## Gd0.625Lu0.375TaO4 (P2/c, no. 13), random mixed crystal
DFT-r2SCAN results
average volume per atom: 12.3 Å³/atom

## wurtzite ZnSe (P63mc)
DFT-r2SCAN results
average volume per atom: 22.8 Å³/atom
measured: volume = 22.39 Å³/atom (diffraction)

## NiCoMnS3 (P21/m)
r2SCAN+rVV10 results
average volume per atom: 16.8 Å³/atom

## AlCrTaO6 (P42nm, no. 102)
DFT-r2SCAN results
average volume per atom: 10.0 Å³/atom

## Ag2CrO2(PO4) (C2/m, no. 12)
DFT-r2SCAN results
average volume per atom: 12.2 Å³/atom

## MnS2 (R-3m, no. 166)
r2SCAN+rVV10 results
average volume per atom: 18.5 Å³/atom
measured: MnS2 (Pa-3): volume = 18.76 Å³/atom (diffraction)

## YWN3 (C2/c)
DFT-r2SCAN results
average volume per atom: 15.2 Å³/atom

## Mn5Si1.5Ge1.5 (P63/mcm), random alloy
DFT-r2SCAN results
average volume per atom: 13.3 Å³/atom

## Y0.5Zr0.5Si (Cmcm, no. 63), random mixed crystal
DFT-r2SCAN results
average volume per atom: 19.5 Å³/atom

## LaGdO3 (P-3m1, no. 164), random mixed crystal
DFT-r2SCAN results
average volume per atom: 15.3 Å³/atom

## Nb0.767Ta0.233N (P-6m2, no. 187), random mixed crystal
DFT-r2SCAN results
average volume per atom: 10.8 Å³/atom

## Pt2CrS6 (C2/m, no. 12)
r2SCAN+rVV10 results
average volume per atom: 18.9 Å³/atom

## Bi2Si3O9 (P63/m, no. 176)
DFT-r2SCAN results
average volume per atom: 13.8 Å³/atom

## GaAs0.511Sb0.489 (F-43m, no. 216), random mixed crystal
r2SCAN+rVV10 results
average volume per atom: 25.3 Å³/atom

## Ti0.233Zr0.767C (Fm-3m), random alloy
DFT-r2SCAN results
average volume per atom: 12.4 Å³/atom

## Zn0.286Mg0.714V2O6 (C2/m, no. 12), random mixed crystal
DFT-r2SCAN results
average volume per atom: 11.2 Å³/atom